DFT results

MgSnO2 (magnesium tin oxide) (space group P4mm, no. 99) by GW (G0W0@PBE) => theoretical lowest direct bandgap 2.829 eV
ordered SnS0.5Se0.5 (space group Pmn2_1, no. 31), at 4 GPa by GW (G0W0@PBE) => theoretical lowest direct bandgap 0.892 eV
LuGa2AlS6 (lutetium gallium aluminum sulfide) (space group R3, no. 146) by HSE06@PBE => theoretical lowest direct bandgap 2.198 eV
Al2O3 (aluminum oxide) (space group Pna2_1, no. 33), +2% biaxial strain in the (001) plane by DFT (PBEsol) => theoretical lowest direct bandgap 4.578 eV; vs experiment: unstrained Al2O3 (α, R-3c): band gap = 8.7 eV (single crystal)
Li3As (space group P6/mmm) by DFT-LDA => theoretical lowest direct bandgap 1.210 eV
Ge5SiN8 (space group F-43m), +4.5% uniaxial strain along [111], other dimensions held by HSE06@PBE => theoretical lowest direct bandgap 2.814 eV
LaAlSe3 (lanthanum aluminum selenide) (space group P6_3/mmc, no. 194) by DFT (PBEsol) => theoretical lowest direct bandgap 0.683 eV
WMo3S8 (space group P-6m2), -0.75% uniaxial strain along [11-20] by PBE+D3(BJ) => theoretical lowest direct bandgap 1.597 eV
MgZnO2 (space group R-3m), -2% uniaxial strain along [0001] by r2SCAN meta-GGA => theoretical lowest direct bandgap 3.079 eV; vs experiment: MgZnO2 (alloy, P63mc): band gap = 4.5 eV (film)
HgS (mercury sulfide) (space group P6_3mc, no. 186), at 12 GPa by HSEsol => theoretical lowest direct bandgap 0.576 eV; vs experiment: HgS (P3121) at ambient pressure: band gap = 2.1 eV (red form)
SnHfO4 (tin hafnium oxide) (space group Cmmm, no. 65) by HSE06@PBE => theoretical lowest direct bandgap 3.925 eV
Li4YTaO6 (lithium yttrium tantalum oxide) (space group C2, no. 5) by HSE06@PBE => theoretical lowest direct bandgap 5.884 eV
GeY2Sb2Te7 (space group P3m1), -3% biaxial strain in the (0001) plane by rev-vdW-DF2 => theoretical lowest direct bandgap 0.668 eV
ordered InGa0.5Al0.5O3 (space group P-6m2, no. 187), -0.5% biaxial strain in the (0001) plane by DFT (PBEsol) => theoretical lowest direct bandgap 1.937 eV
CaTe (calcium telluride) (space group P6_3/mmc, no. 194) by HSE06 hybrid DFT => theoretical lowest direct bandgap 2.779 eV
CaCl2 (calcium chloride) (space group Fm-3m, no. 225) by AM05 => theoretical lowest direct bandgap 5.115 eV; vs experiment: CaCl2 (Pnnm): band gap = 10.5 eV (single crystal, XPS and quantum yield)
AlB2N3 (space group Cm, no. 8), -2.4% biaxial strain in the (001) plane by MS2 => theoretical lowest direct bandgap 4.317 eV
TiSn2PtSe8 (space group C2/m) by HSE06 hybrid DFT => theoretical lowest direct bandgap 0.594 eV
ordered Hg0.5Zn0.5F2 (space group I4_1/amd, no. 141) by HSE06@PBE => theoretical lowest direct bandgap 3.588 eV
Sr2HfSnO6 (strontium hafnium tin oxide) (space group I4/m, no. 87) by HSE03 => theoretical lowest direct bandgap 5.328 eV
SrCu2Al2O6 (strontium copper aluminum oxide) (space group I4/mcm, no. 140) by LAK (remark: doubtful: the gap is so narrow that the bands may be crossed or inverted) => theoretical lowest direct bandgap 0.303 eV
Ca2PbF6 (calcium lead fluoride) (space group P-3m1, no. 164) by LAK => theoretical lowest direct bandgap 5.526 eV
Al2PSb (space group R3m), at 2 GPa by RPBE => theoretical lowest direct bandgap 0.437 eV
MoSSe (space group P-6m2, no. 187), +5.4% shear strain between [1-100] and [11-20] by HSE06@PBE => theoretical lowest direct bandgap 1.466 eV
rock-salt ZnO (space group Fm-3m, no. 225) by HSE06@PBE => theoretical lowest direct bandgap 3.394 eV; vs experiment: ZnO (wurtzite, P63mc): band gap = 3.37 eV (bulk)
ordered In0.5Al0.5Sb (space group P-4m2, no. 115) by GW (G0W0@LDA) => theoretical lowest direct bandgap 0.969 eV
GaAl5As6 (gallium aluminum arsenide) (space group Pmm2, no. 25), +1.5% biaxial strain in the (001) plane by HSE06@PBE => theoretical lowest direct bandgap 1.935 eV
AlScFe2O6 (aluminum scandium iron oxide) (space group R3, no. 146) by r2SCAN0 => theoretical lowest direct bandgap 5.207 eV, max. atomic spin moment ms 4.218 μ_B
ordered Zn0.5Hg0.5I2 (space group P-4m2, no. 115) by SCAN => theoretical lowest direct bandgap 1.802 eV
ScTaO4 (scandium tantalum oxide) (space group P-4m2, no. 115) by HSEsol => theoretical lowest direct bandgap 4.337 eV
h-BN-type MgO by GW (G0W0@PBE) => theoretical lowest direct bandgap 5.476 eV; vs experiment: MgO (magnesia, Fm-3m): band gap = 7.8 eV
PbMg5S3Se3 (space group Cm, no. 8), at 4 GPa by MS2 => theoretical lowest direct bandgap 2.547 eV